DFT results

Within r²SCANh, Ca7GaMo8O32 (P1) is found to have a calculated bandgap of 1.3 eV.
Hf5Zr3N2 (C2/m) was studied in r2SCAN meta-GGA, where its calculated bandgap equals 0.0 eV.
orthorhombic LaGe (Cmcm, no. 63) was studied in r²SCAN+rVV10, where its calculated bandgap equals 0.0 eV. As measured, LaGe (Pnma) has a band gap of 0 eV (a metal, no gap).
Within HSE06 hybrid DFT, In3PTe3 (Pmn21) is found to have a calculated bandgap of 0.6 eV.
AlB2-type HfB2 (P6/mmm) was studied in r2SCAN meta-GGA, where its calculated bandgap equals 0.0 eV. In the lab, HfB2 (P6/mmm) shows a band gap of 0 eV (a metal, no gap).
Within r2SCAN meta-GGA, Co12Pt17 (I-43m) is found to have a calculated bandgap of 0.0 eV.
Within DD-r²SCANH with spin-orbit coupling, triclinic LiCu7Ga8O16 (P1, no. 1) is found to have a calculated bandgap of 1.7 eV.
Within HSE06 hybrid DFT, Ge3TeSe2 (Cmc21) is found to have a calculated bandgap of 0.1 eV.
orthorhombic Ba2ZnSb2 (Ibam, no. 72) was studied in HSE06 hybrid DFT, where its calculated bandgap equals 0.8 eV.
Within an optimally tuned hybrid with spin-orbit coupling, orthorhombic Mg2GaPN4 (Pmn2_1, no. 31) is found to have a calculated bandgap of 4.8 eV.
Within an optimally tuned hybrid with spin-orbit coupling, monoclinic Cu3POSe3 (Cm, no. 8) is found to have a calculated bandgap of 1.6 eV.
SrZr(AsO4)2 (C2/m) (no spin) was studied in r²SCANh, where its calculated bandgap equals 5.2 eV.
cubic AuF (Fm-3m, no. 225) was studied in r2SCAN meta-GGA, where its calculated bandgap equals 0.0 eV.
Ga2GeSe (P-4m2) was studied in HSE06 hybrid DFT, where its calculated bandgap equals 0.8 eV.
NaFeO2 (P41212) was studied in r²SCAN+U, where its calculated bandgap equals 3.5 eV.
CrZrSbO6 (P42nm) was studied in HSE06 hybrid DFT, where its calculated bandgap equals 4.3 eV.
Within HSE06 hybrid DFT, M-YNbO4 is found to have a calculated bandgap of 5.2 eV. Experimentally, it has a band gap of 4.4 eV (transmittance).
monoclinic Rh2SnAs (P2_1/c, no. 14) was studied in r2SCAN meta-GGA, where its calculated bandgap equals 0.0 eV.
rhombohedral Mn3TeO6 (R-3, no. 148) was studied in HSE06 hybrid DFT, where its calculated bandgap equals 2.7 eV. As measured, it has a band gap of 2.6 eV (powder, UV-vis diffuse reflectance).
Within HSE06 hybrid DFT, monoclinic Gd12Nb3SbO28 (C2/m, no. 12) is found to have a calculated bandgap of 4.3 eV.
Within HSE06+D3, InSiTe3 (R-3) is found to have a calculated bandgap of 1.2 eV.
A15 Nb3Al was studied in r2SCAN meta-GGA, where its calculated bandgap equals 0.0 eV. Measurements on it find a band gap of 0 eV (a metal, no gap).
tetragonal Rb2ZnSnSe4 (I-42m, no. 121) was studied in HSE06 hybrid DFT, where its calculated bandgap equals 2.8 eV.
Cs2SrF4 (I4/mmm) was studied in HSE06 hybrid DFT, where its calculated bandgap equals 7.7 eV.
Sr24Hf5ZrO36 (P-3) was studied in r2SCAN meta-GGA, where its calculated bandgap equals 4.2 eV.
Within HSEsol, foordite SnNb2O6 is found to have a calculated bandgap of 2.5 eV. When it is measured, the optical gap is 2.3 eV (powder, diffuse reflectance).
monoclinic SrCa3Hf4O12 (Pm, no. 6) was studied in an optimally tuned hybrid with spin-orbit coupling, where its calculated bandgap equals 6.8 eV.
Within HSE06 hybrid DFT, chalcopyrite MgGeSb2 is found to have a calculated bandgap of 0.9 eV.
orthorhombic PbZrO3 (Pbam, no. 55) was studied in BEEF-vdW, where its calculated bandgap equals 2.9 eV.
CaPb2O2Br2 (C2/m) was studied in G0W0 with spin-orbit coupling, where its calculated bandgap equals 3.7 eV.
triclinic Y8Sc7O20(AsO4) (P-1, no. 2) (without spin polarization) was studied in r²SCAN0, where its calculated bandgap equals 4.9 eV.
Within r²SCANh, tetragonal OsCd8Ge7P16 (I-4, no. 82) is found to have a calculated bandgap of 0.8 eV.